Experiment gives unstrained ZnS (F-43m) a highest zone-centre phonon of 277 cm⁻¹ (Raman scattering at room temperature). With PBEsol, we obtain for 8H-zinc monosulfide (space group P6₃mc) (ε_biax = -2.4% in the (10-10) plane) (remark: without LO-TO splitting) a top optical phonon of 353 cm-1.

With HSE06, we obtain for RuPt (space group P4/nmm) a density of states within about 0.2 eV of the Fermi level of 0.571 states/eV per atom and a mean Fermi velocity of 7.665 10⁵ m/s.

Calculations on PtPd₂ (space group P-3m1) (ε_biax = +3% in the (0001) plane) with SCAN yield a density of states within about 0.2 eV of the Fermi level of 1.709 states/eV per atom, a mean Fermi velocity of 3.303 10⁵ m/s, an energy relative to the unstrained cell of 23.70 meV/atom and a mean in-plane stress, positive in tension of 7.808 GPa.

Measurements on BP (F-43m) find a volume of 11.77 Å³/atom (diffraction). With LDA, we obtain for zinc-blende boron monophosphide (space group F-43m) a volume of 11.3 Å³/atom.

With PET-OMat-S (machine-learned potential), we obtain for Cd₃HgSe₄ (space group R3m) (with the lattice vectors of Cd₃HgS₄) (remark: without LO-TO splitting) a top optical phonon of 220 cm-1.

With PBEsol, we obtain for Mg3Mn3Se4Te2 (space group P3m1) (remark: not the ground state) a volume of 27.3 Å³/atom.

Calculations on Ti₃Pt₂Au (space group P4/mmm) with revTPSS yield a density of states within about 0.2 eV of the Fermi level of 1.211 states/eV per atom.

With PBEsol, we obtain for GaB2P3 (space group P3m1) a bulk modulus of 124 GPa.

With PET-OMat-S (machine-learned potential), we obtain for BaZnGa₃ (space group I4mm) an energy of formation of -0.40 eV/atom.

With PBEsol, we obtain for MgCdO₂ (space group R3m) (ε_biax = +1.2% in the (0001) plane) (remark: without LO-TO splitting) a top optical phonon of 542 cm-1.

Calculations on SrMgAgZn (space group R3m) with BEEF-vdW yield a density of states within about 0.2 eV of the Fermi level of 0.617 states/eV per atom and a mean Fermi velocity of 6.182 10⁵ m/s.

As measured, SnO2 (P42/mnm) has a refractive index of 2 (mean index). As measured, SnO2 (rutile, P42/mnm) has an electronic permittivity of 3.92 (low temperature). With r2SCAN, we obtain for scrutinyite-type tin(IV) oxide a mean electronic relative permittivity of 4.209 and a long-wavelength refractive index (mean over directions) of 2.052.

With PBEsol, we obtain for Al₃NAs₂ (space group I-4m2) (ε_biax = +1.5% in the (001) plane) a computed band gap of 0.47 eV.

Calculations on L12 FePt₃ (space group Pm-3m) (+3% axial strain in the [110] direction) with MACE-MPA-0 (machine-learned potential) (remark: not the ground state) yield a lowest optical phonon at the zone centre (negative if imaginary) of 103.6 cm⁻¹.

With r2SCAN+D3(BJ), we obtain for HfTiSnPtSe₈ (space group P2/m) a mean distance from Hf to its 6 nearest neighbours of 2.671 Å and a mean distance from Ti to its 6 nearest neighbours of 2.578 Å.

Calculations on Ca2TlIO6 (space group R3) with PBEsol (remark: without LO-TO splitting) yield a top optical phonon of 660 cm-1.

With HSE06, we obtain for Co₂PtNi (space group I4/mmm) (-3% equibiaxial strain in (100), other strain components zero) a computed band gap of 0.00 eV.

With PET-OMat-S (machine-learned potential), we obtain for Hf₄PdAl (space group I422) a shear modulus (Hill average) of 24.65 GPa, a Young's modulus (Hill average) of 68.99 GPa, an elastic constant C11 of 145.0 GPa, an elastic constant C12 of 104.7 GPa, an elastic constant C13 of 93.77 GPa and an elastic constant C33 of 151.2 GPa.

With r2SCAN, we obtain for Li2Zn2AsP (space group Cm) (+2.4% uniaxial strain along [100]) (remark: without LO-TO splitting) a top optical phonon of 346 cm-1.

Calculations on Sr₂TiSnO₆ (space group C2/m) with r2SCAN yield a lowest optical phonon at the zone centre (negative if imaginary) of 50.54 cm⁻¹, a mean electronic relative permittivity of 4.540 and a long-wavelength refractive index (mean over directions) of 2.131.

With HSE06, we obtain for CaSn₂Sb (space group P4/mmm) (ε_biax = -1.5% in the (001) plane) (remark: without LO-TO splitting) a top optical phonon of 194 cm-1.

Calculations on BSi₂P (space group I-42d) (under 2 GPa pressure) with DD-r2SCANH yield a computed band gap of 0.96 eV.

Calculations on HfTa₂Mo (space group P4/mmm) (with the lattice vectors of TiTa₂Mo) with r2SCAN yield a resistivity from phonons at 300 K (in the basal plane) of 17.68 μΩ cm, a resistivity from phonons at 300 K (along c) of 26.87 μΩ cm, an electron-phonon coupling constant λ of 0.852 and an electrons' mean free path at 300 K of 3.318 nm.

Calculations on Sn₂SbAs₅ (space group Fmm2) with r2SCAN (remark: doubtful: the cell and its end members may not have kept one structure) yield an energy of mixing from SnSb3 and SnAs3 in the Pmm2 structure of -19.95 meV/atom.

Calculations on B₂PSb (space group P-4m2) with TM yield an energy of formation of 0.11 eV/atom.

Calculations on FeHfSb₂ (space group P-3m1) with HSE06 yield a density of states within about 0.4 eV of the Fermi level of 0.292 states/eV per atom.

Calculations on Zr₃SiC (space group Pm-3m) with r2SCAN yield a lowest optical phonon at the zone centre (negative if imaginary) of -60.92 cm⁻¹.

Calculations on TiCrSi₄C₆ (space group Pmm2) with r2SCAN yield a density of 3.596 g/cm³, a mean distance to the nearest neighbour of 1.905 Å, a lattice constant a of 3.124 Å, a lattice constant b of 3.126 Å, a lattice constant c of 13.45 Å and a mean distance from the Cr site to its 4 nearest neighbours of 1.934 Å.

Calculations on Mg5AsP7 (space group Cm) with LDA yield a computed band gap of 0.27 eV.

Calculations on Zr4P2SeS3 (space group Pm) with LDA (remark: doubtful: it includes the strain energy of another functional's geometry) yield an energy of mixing from Zr2PS2 and Zr2PSe2 in the R-3m structure of 0.683 meV/atom.

Calculations on BaZn (space group Cmcm) with BEEF-vdW yield a density of states within about 0.4 eV of the Fermi level of 1.048 states/eV per atom and an energy relative to the CsCl type structure of 37.66 meV/atom.

Calculations on Ge₂SSe₃ (space group C2) with r2SCAN yield a volume of 27.2 Å³/atom.